First-principles data

Task: estimate the WC result for Heusler MnCo₂Si.
Answer: net spin moment 1.25 μB/atom
As measured, it has a saturation moment per atom of 1.27 μB (full-Heusler, bulk).

Task: estimate the PET-MAD-S 1.6+D3(BJ) (machine-learned potential) result for ZrSnCa₂O₆ (Fm-3m) (under an applied pressure of 5 GPa).
Answer: volume per atom 13.0 A^3/atom

Task: estimate the DFT (PBEsol) result for Mg3Zn2O5 (C2/m) (+3% uniaxial strain along [001], other dimensions held).
Answer: avg. NN distance rNN 2.126 Å, shortest center-to-vertex distance in the O coordination polyhedron 2.108 Å and distance from O to its farthest first-shell neighbor 2.160 Å

Task: estimate the r2SCAN meta-GGA result for Mg5ZnO6 (Cmmm).
Answer: calculated direct gap Eg,dir 4.752 eV

Task: estimate the DFT (PBEsol) result for ordered Ge₀.₂₅Si₀.₇₅ (P-4m2) (biaxial ε∥ = -3%, (001) plane).
Answer: relative change in the (001) interplanar spacing 2.378 %

Q: What does DFT (PBEsol) give for Cs3CoBr5 (I4/mcm) (spins ferromagnetic)?
A: The net spin moment is 0.33 μB/atom.

Task: estimate the DFT (PBEsol) result for Hf3ZrO8 (P-4m2) (remark: doubtful).
Answer: reciprocal of the direction-averaged inverse hole effective mass 1.193 m_e

Task: estimate the GFN1-xTB (tight binding) result for spinel Ti₂LiO₄ (Fd-3m).
Answer: volume per atom 8.0 A^3/atom
In the lab, it shows a volume of 10.55 Å³/atom (diffraction).